Simulation summary

When HfSn3O8 in P-4m2 (-1.5% uniaxial strain along [001]) is calculated with DFT (r2SCAN) (remark: without LO-TO splitting), the top optical phonon is 754 cm-1.
When ZnHfS3 in R-3c is calculated with DFT-PBEsol, the hole mass (harmonic mean over directions) is 0.361 m_e, the shear modulus (Hill average) is 36.81 GPa, the Young's modulus (Hill average) is 97.77 GPa, the highest zone-centre vibration of the computed cell is 391.6 cm⁻¹, the Poisson's ratio (Hill average) is 0.328 and the longitudinal speed of sound in a polycrystal is 5.099 km/s.
When rhombohedral BN in #160 is calculated with DFT-PBEsol, the lowest optical phonon at the zone centre (negative if imaginary) is 286.5 cm⁻¹, the mean electronic relative permittivity is 4.654, the long-wavelength refractive index (mean over directions) is 2.157 and the birefringence (extraordinary less ordinary index) is 0.019. When BN (F-43m) is measured, the electronic permittivity is 4.46. When BN (hexagonal layered (hBN), P63/mmc) is measured, the size of the birefringence is 0.9 (single crystal, at 250 nm, optically negative, imaging spectroscopic ellipsometry). When BN (phase not stated) is measured, the refractive index is 2.1.
When RuNiIr in I4mm is calculated with DFT (r2SCAN), the density of states within about 0.2 eV of the Fermi level is 1.235 states/eV per atom, the mean Fermi velocity is 3.825 10⁵ m/s, the Drude plasma energy (mean over directions) is 6.990 eV, the Drude plasma energy (in the basal plane) is 7.403 eV, the Drude plasma energy (along c) is 6.079 eV and the resistivity times mean free path, ρλ (mean over directions) is 4.861 10⁻¹⁶ Ω m².
When Sn2PbO6 in Cm is calculated with N12, the mean electron mass is 0.22 m_e.
We ran PET-OMat-S (machine-learned potential) on trigonal MgInP in #156 and found that its energy of formation is -0.2 eV/atom.
We ran DFT-PBEsol on antifluorite Be2Si (remark: without LO-TO splitting) and found that its top optical phonon is 461 cm-1.
We ran MACE-MPA-0 (machine-learned potential) on rhombohedral ScCuSeTe in #166 (remark: without LO-TO splitting) and found that its top optical phonon is 243 cm-1.